{"compound": "Hf2C", "space_group": "P-3m1", "method": "DFT-r2SCAN", "density of electronic states g(E) within roughly 0.2 eV on either side of the Fermi level [states/eV per atom]": 0.616, "mean Fermi speed [10⁵ m/s]": 3.648}
{"compound": "VCu3S3Te", "space_group": "R3m, no. 160", "method": "SevenNet-l3i5 (machine-learned potential)", "Hill shear modulus [GPa]": 17.91, "VRH Young's modulus [GPa]": 46.97, "elastic stiffness coefficient c11 [GPa]": 61.83, "elastic stiffness coefficient c12 [GPa]": 26.68, "elastic stiffness coefficient c13 [GPa]": 32.58, "elastic stiffness coefficient c33 [GPa]": 66.78}
{"compound": "Hg2SnSiAs4", "space_group": "Aem2", "method": "DFT-HSE06", "calculated band gap [eV]": 0.00}
{"compound": "Mo3W2V2", "space_group": "C2/m, no. 12", "method": "DFT-PBEsol", "density of electronic states g(E) within roughly 0.2 eV on either side of the Fermi level [states/eV per atom]": 0.504}
{"compound": "ScPdLiAl", "space_group": "I-4m2", "method": "DFT-PBEsol", "volume per atom [Å³/atom]": 15.7}
{"compound": "IrMo2O6", "space_group": "P-3m1, no. 164", "system": "at 5 gigapascals", "method": "CHGNet 0.3.0 (machine-learned potential)", "remark": "not the ground state", "volume per atom [Å³/atom]": 10.3}
{"compound": "thortveitite-type manganese(II) pyrophosphate", "space_group": "C2/m, no. 12", "method": "DFT-PBEsol", "E_form [eV/atom]": -2.04}
{"compound": "GeS2", "space_group": "P42/nmc", "method": "HSE06+D3", "calculated lowest direct band-gap energy E_dir [eV]": 2.634, "hole effective mass mh* harmonically averaged over directions [m_e]": 1.061}
{"compound": "C7H5NS5", "space_group": "P-1, no. 2", "method": "r2SCAN+D3(BJ)", "volume per atom [Å³/atom]": 13.7}
{"compound": "Zn6CuMn", "space_group": "P4/mmm, no. 123", "system": "+3% biaxial strain parallel to (001)", "method": "PBEsol+SOC", "density of electronic states g(E) within roughly 0.2 eV on either side of the Fermi level [states/eV per atom]": 0.328, "maximum site-projected spin moment [Bohr magnetons]": 2.990, "largest orbital moment magnitude on any atom [Bohr magnetons]": 0.011}
{"compound": "PbAlZn4Y4", "space_group": "P4/m, no. 83", "system": "-0.8% biaxial strain parallel to (100)", "method": "DFT-r2SCAN", "volume per atom [Å³/atom]": 22.1}
{"compound": "PbCo4Sc5", "space_group": "P4/mmm, no. 123", "method": "PET-OMat-S (machine-learned potential)", "elastic stiffness coefficient c44 [GPa]": 31.60, "Hill-averaged Poisson ratio": 0.307, "polycrystalline longitudinal sound velocity [km s⁻¹]": 4.691, "polycrystalline transverse sound velocity [km s⁻¹]": 2.474, "elastic Debye temperature θD [K]": 319.3}
{"compound": "Bi2UO6", "space_group": "P-3m1, no. 164", "system": "+0.5% biaxial strain parallel to (0001)", "method": "DFT-PBEsol", "remark": "without LO-TO splitting", "top zone-centre optical mode [cm⁻¹]": 634}
{"compound": "delafossite ScCuO2", "space_group": "R-3m", "system": "+3% biaxial strain in the (0001) plane", "method": "B1WC", "calculated lowest direct band-gap energy E_dir [eV]": 3.671, "expt.": "unstrained ScCuO2 (3-layer polytype, R-3m): optical gap 3.88 eV (powder, UV-vis absorption spectra)"}
{"compound": "Sc3Pd2Cu", "space_group": "P-3m1", "method": "DFT-PBEsol", "density of electronic states g(E) within roughly 0.4 eV on either side of the Fermi level [states/eV per atom]": 0.741, "Hill shear modulus [GPa]": 39.19, "VRH Young's modulus [GPa]": 105.6, "elastic stiffness coefficient c11 [GPa]": 173.6, "elastic stiffness coefficient c12 [GPa]": 90.01, "elastic stiffness coefficient c13 [GPa]": 82.73}
{"compound": "IrCr8", "space_group": "I4/mmm, no. 139", "system": "+1.5% uniaxial deformation along [001]", "method": "DFT-r2SCAN", "remark": "doubtful", "ΔE vs. the undeformed cell [meV per atom]": 3.643}
{"compound": "BiAlSr2O6", "space_group": "I4/m, no. 87", "method": "WC", "remark": "doubtful: it includes the strain energy of another functional's geometry", "E_form [eV/atom]": -2.36}
{"compound": "Zn2BaAs2", "space_group": "P-3m1, no. 164", "system": "+2% biaxial strain parallel to (0001)", "method": "DFT-PBEsol", "ΔE vs. the undeformed cell [meV per atom]": 5.961, "direction-averaged in-plane stress σip (positive for tension) [GPa]": 2.057}
{"compound": "D019 GaFe3", "space_group": "P6_3/mmc, no. 194", "system": "↑↑↓ spin order", "method": "mTASK", "magnetic moment [μB/atom]": 0.59}
{"compound": "SrNiGe2", "space_group": "Cmcm", "method": "RPA@r2SCAN", "E_form [eV/atom]": -0.51}
{"compound": "SrB2PbO6", "space_group": "R-3", "system": "+1.5% biaxial strain in the (0001) plane", "method": "DFT-PBEsol", "volume per atom [Å³/atom]": 12.7}
{"compound": "Al2GaInN3P", "space_group": "Ima2, no. 46", "method": "TPSSh", "remark": "doubtful: it includes the strain energy of another functional's geometry", "E − E(Cm ordering) [meV per atom]": 14.46}
{"compound": "C4H7BrINTe2", "space_group": "Cc", "system": "at 6 GPa", "method": "DD-r2SCANH", "calculated lowest direct band-gap energy E_dir [eV]": 2.716}
{"compound": "In2Al5As4Sb3", "space_group": "R3m", "system": "+0.75% uniaxial strain along [0001]", "method": "SOGGA", "volume per atom [Å³/atom]": 26.9}
{"compound": "platinum ditelluride", "space_group": "P6_3mc, no. 186", "method": "DFT-HSE06", "calculated band gap [eV]": 0.00, "expt.": "PtTe2 (1T monolayer, P-3m1): band gap 0.51 eV (monolayer, film, scanning tunneling spectroscopy)"}
{"compound": "TlMg7", "space_group": "P-6m2, no. 187", "method": "PBEsol+D3", "remark": "doubtful: it includes the strain energy of another functional's geometry", "E_form [eV/atom]": -0.06}
{"compound": "YSn2", "space_group": "Cmcm", "method": "DFT (LDA)", "density of electronic states g(E) within roughly 0.2 eV on either side of the Fermi level [states/eV per atom]": 0.425}
{"compound": "PdAuBaGe2", "space_group": "I-4m2, no. 119", "method": "TM", "remark": "doubtful: the cell isn't fully relaxed", "density of electronic states g(E) within roughly 0.2 eV on either side of the Fermi level [states/eV per atom]": 0.552}
{"compound": "Cd2HfTiO6", "space_group": "R3", "method": "DFT-HSE06", "electron band mass [m_e]": 0.74}
{"compound": "SnWSSe3", "space_group": "Cm, no. 8", "method": "DFT-HSE06", "calculated band gap [eV]": 0.00}
{"compound": "HfMnCoPt", "space_group": "Pmmm", "system": "+1% biaxial strain in the (001) plane", "method": "r2SCAN-L", "magnetic moment [μB/atom]": 0.96}
{"compound": "GaIrTiMg", "space_group": "F-43m, no. 216", "method": "PBEsol+DMFT", "largest local d moment surviving at long times in the paramagnet [Bohr magnetons]": 0.023, "maximum equal-time d-shell moment [Bohr magnetons]": 1.629}